Calculated properties

formula	symmetry	theory	remark	result	measured
orthorhombic Mn3 Ni1 P2	No. 26	r2SCAN	-	largest atom-resolved magnetic moment 3.69 μ_B; saturation magnetic polarisation Js 0.77 T; abs((N_↑ − N_↓)/(N_↑ + N_↓)) at EF 65 %; energy of the lowest non-ferromagnetic order relative to the ferromagnetic state -79 meV per magnetic atom	-
Sc7V8MoO32	C2	r2SCAN	the magnetic order is undecided	largest atom-resolved magnetic moment 1.38 μ_B; saturation magnetic polarisation Js 0.07 T; energy of the lowest non-ferromagnetic order relative to the ferromagnetic state 0.0 meV per magnetic atom	-
rhombohedral F48 Mo8 W1 Y7	No. 148	r²SCAN+U	the magnetic order is undecided	largest atom-resolved magnetic moment 1.76 μ_B; saturation magnetic polarisation Js 0.23 T; energy of the lowest non-ferromagnetic order relative to the ferromagnetic state -7 meV per magnetic atom	-
hexagonal Gd1 In1 Pt2	No. 194	r2SCAN	the magnetic order is undecided	largest atom-resolved magnetic moment 7.07 μ_B; saturation magnetic polarisation Js 1.03 T; abs((N_↑ − N_↓)/(N_↑ + N_↓)) at EF 12 %; energy of the lowest non-ferromagnetic order relative to the ferromagnetic state 2 meV per magnetic atom	-
triclinic Mo3 Ni2 Se4	No. 2	r2SCAN	the magnetic order is undecided	largest atom-resolved magnetic moment 1.01 μ_B; saturation magnetic polarisation Js 0.16 T; abs((N_↑ − N_↓)/(N_↑ + N_↓)) at EF 36 %; energy of the lowest non-ferromagnetic order relative to the ferromagnetic state 1 meV per magnetic atom	-
triclinic Hf8 O32 Re1 Zr7	No. 1	r2SCAN	the magnetic order is undecided	largest atom-resolved magnetic moment 1.44 μ_B; saturation magnetic polarisation Js 0.06 T; energy of the lowest non-ferromagnetic order relative to the ferromagnetic state 0.0 meV per magnetic atom	-
La3Cu2	R-3	r2SCAN	the magnetic order is undecided	largest atom-resolved magnetic moment 0.11 μ_B; saturation magnetic polarisation Js 0.06 T; abs((N_↑ − N_↓)/(N_↑ + N_↓)) at EF 2 %	-
Fe2Ni3	Cmmm	r2SCAN	-	largest atom-resolved magnetic moment 3.09 μ_B; saturation magnetic polarisation Js 1.68 T; abs((N_↑ − N_↓)/(N_↑ + N_↓)) at EF 51 %; energy of the lowest non-ferromagnetic order relative to the ferromagnetic state 47 meV per magnetic atom	Fe0.4Ni0.6 (alloy, Fm-3m): saturation moment per atom 1.5 μB (magnetisation)
rhombohedral Ni3 O8	No. 148	r2SCAN	-	largest atom-resolved magnetic moment 1.10 μ_B; saturation magnetic polarisation Js 0.47 T; abs((N_↑ − N_↓)/(N_↑ + N_↓)) at EF 100 %; energy of the lowest non-ferromagnetic order relative to the ferromagnetic state 20.6 meV per magnetic atom	-
orthorhombic perovskite gadolinium orthogallate	-	r2SCAN	-	largest atom-resolved magnetic moment 6.86 μ_B; saturation magnetic polarisation Js 0.00 T; energy of the lowest non-ferromagnetic order relative to the ferromagnetic state -2 meV per magnetic atom	-
MnCo6Al5	Cmmm	r2SCAN	-	largest atom-resolved magnetic moment 3.20 μ_B; saturation magnetic polarisation Js 0.00 T; abs((N_↑ − N_↓)/(N_↑ + N_↓)) at EF 0.00 %; energy of the lowest non-ferromagnetic order relative to the ferromagnetic state -10 meV per magnetic atom	-
tetragonal Au3 Zr2	No. 129	r2SCAN	the magnetic order is undecided	largest atom-resolved magnetic moment 0.14 μ_B; saturation magnetic polarisation Js 0.03 T; abs((N_↑ − N_↓)/(N_↑ + N_↓)) at EF 19 %; energy of the lowest non-ferromagnetic order relative to the ferromagnetic state 3 meV per magnetic atom	-
TiAu2	I4/mmm	r2SCAN	-	largest atom-resolved magnetic moment 0.65 μ_B; saturation magnetic polarisation Js 0.00 T; abs((N_↑ − N_↓)/(N_↑ + N_↓)) at EF 0.00 %; energy of the lowest non-ferromagnetic order relative to the ferromagnetic state -18 meV per magnetic atom	-
Mg7RhMo16O32	I-42m	r²SCAN+U	-	largest atom-resolved magnetic moment 1.81 μ_B; saturation magnetic polarisation Js 0.00 T; energy of the lowest non-ferromagnetic order relative to the ferromagnetic state -239.5 meV per magnetic atom	-
triclinic Mo7 O56 P16 Ti1	No. 2	r²SCAN+U	-	largest atom-resolved magnetic moment 1.16 μ_B; saturation magnetic polarisation Js 0.16 T; energy of the lowest non-ferromagnetic order relative to the ferromagnetic state 1 meV per magnetic atom	-
tetragonal Ge1 Mg1 Mn1 O4	No. 91	r²SCAN+U	-	largest atom-resolved magnetic moment 4.05 μ_B; saturation magnetic polarisation Js 0.00 T; energy of the lowest non-ferromagnetic order relative to the ferromagnetic state -21 meV per magnetic atom	-
perovskite PbRuO3	Pnma	r2SCAN	-	largest atom-resolved magnetic moment 1.11 μ_B; saturation magnetic polarisation Js 0.38 T; abs((N_↑ − N_↓)/(N_↑ + N_↓)) at EF 96 %; energy of the lowest non-ferromagnetic order relative to the ferromagnetic state 30 meV per magnetic atom	-
Ti4Ni2O	Fd-3m	r2SCAN	-	largest atom-resolved magnetic moment 0.46 μ_B; saturation magnetic polarisation Js 0.40 T; abs((N_↑ − N_↓)/(N_↑ + N_↓)) at EF 43 %; energy of the lowest non-ferromagnetic order relative to the ferromagnetic state 7 meV per magnetic atom	-
WP2O7	Pa-3	r²SCAN+U	-	largest atom-resolved magnetic moment 0.96 μ_B; saturation magnetic polarisation Js 0.00 T; energy of the lowest non-ferromagnetic order relative to the ferromagnetic state -1 meV per magnetic atom	-
cubic FeN (iron mononitride)	No. 216	r2SCAN	-	largest atom-resolved magnetic moment 3.18 μ_B; saturation magnetic polarisation Js 0.00 T; energy of the lowest non-ferromagnetic order relative to the ferromagnetic state -275 meV per magnetic atom	-
Na8Tl7PbNi8F48	P312	HSE06	the magnetic order is undecided	largest atom-resolved magnetic moment 1.77 μ_B; saturation magnetic polarisation Js 0.01 T; energy of the lowest non-ferromagnetic order relative to the ferromagnetic state 0.0 meV per magnetic atom	-
hexagonal In3 Sc10 Te3	No. 189	r2SCAN	-	largest atom-resolved magnetic moment 0.24 μ_B; saturation magnetic polarisation Js 0.00 T; abs((N_↑ − N_↓)/(N_↑ + N_↓)) at EF 0.00 %; energy of the lowest non-ferromagnetic order relative to the ferromagnetic state -5 meV per magnetic atom	-
orthorhombic CaVO3	-	HSE06	-	largest atom-resolved magnetic moment 0.75 μ_B; saturation magnetic polarisation Js 0.00 T; energy of the lowest non-ferromagnetic order relative to the ferromagnetic state -6 meV per magnetic atom	-
triclinic Cu5 Na2 O14 Si4	No. 2	r²SCAN+U	-	largest atom-resolved magnetic moment 0.72 μ_B; saturation magnetic polarisation Js 0.00 T; energy of the lowest non-ferromagnetic order relative to the ferromagnetic state -7 meV per magnetic atom	-